First-principles data

## actinium platinum gallium silicide Ac2Pt3GaSi4 [P-4m2]
DFT (r2SCAN) results
volume per atom: 19 Å³ per atom

## Ag3GeCl2F6 [C2/m]
DFT (r2SCAN) results
volume per atom: 16 Å³ per atom

## Cs2NbCl5F [I4mm]
r2SCAN+rVV10 results
volume per atom: 29 Å³ per atom

## calcium iron neptunium oxide CaFe2NpO6 [P1]
r2SCAN+U results
volume per atom: 13 Å³ per atom

## yttrium indium nitride Y7In3N2 [Cmmm]
DFT (r2SCAN) results
volume per atom: 23 Å³ per atom

## MgRh2Zn intermetallic [P4/mmm]
DFT (r2SCAN) results
volume per atom: 14 Å³ per atom

## BaLa3S4 [P63/mmc]
r2SCAN+rVV10 results
volume per atom: 27 Å³ per atom

## lithium copper zirconium selenide Li2Cu2ZrSe4 [C2/m]
DFT (r2SCAN) results
volume per atom: 19 Å³ per atom

## NH4Eu(SO4)2 [P21/c]
r2SCAN+rVV10 results
volume per atom: 10 Å³ per atom
expt.: volume = 10.51 Å³/atom (296 K, diffraction)

## CaPtCuGa2 intermetallic [P4/nmm]
DFT (r2SCAN) results
volume per atom: 18 Å³ per atom

## strontium nickel platinum antimonide Sr2NiPt4Sb3 [P-4m2]
DFT (r2SCAN) results
volume per atom: 22 Å³ per atom

## TiMnCo2Rh2Al2 [P-4m2]
DFT (r2SCAN) results
volume per atom: 13 Å³ per atom

## Ca4CdO5 [I4/m]
DFT (r2SCAN) results
volume per atom: 14 Å³ per atom

## LaNi4Sn2 intermetallic [I4/mcm]
DFT (r2SCAN) results
volume per atom: 17 Å³ per atom

## calcium rhodium platinum silicide Ca2Rh3PtSi4 [P-4m2]
DFT (r2SCAN) results
volume per atom: 17 Å³ per atom

## Rh2AuGa2 intermetallic [P4/mbm]
DFT (r2SCAN) results
volume per atom: 15 Å³ per atom

## HfTiIrPd intermetallic [F-43m]
DFT (r2SCAN) results
volume per atom: 17 Å³ per atom

## Pd8Sb2As [C2/m]
DFT (r2SCAN) results
volume per atom: 16 Å³ per atom

## lead manganese indium iodide PbMnIn2I6 [R3]
r2SCAN+U+rVV10 results
volume per atom: 41 Å³ per atom

## α-lithium praseodymium double tungstate
DFT (r2SCAN) results
volume per atom: 13 Å³ per atom
expt.: volume = 12.93 Å³/atom (diffraction)

## RbCuZnS2 [Cmme]
DFT (r2SCAN) results
volume per atom: 23 Å³ per atom

## rubidium cerium bismuth telluride Rb4Ce3BiTe8 [R-3m]
r2SCAN+rVV10 results
volume per atom: 39 Å³ per atom

## cobalt platinum telluride CoPtTe4 [P2/m]
r2SCAN+rVV10 results
volume per atom: 24 Å³ per atom

## Ca2AuZn5 intermetallic [Cmcm]
DFT (r2SCAN) results
volume per atom: 20 Å³ per atom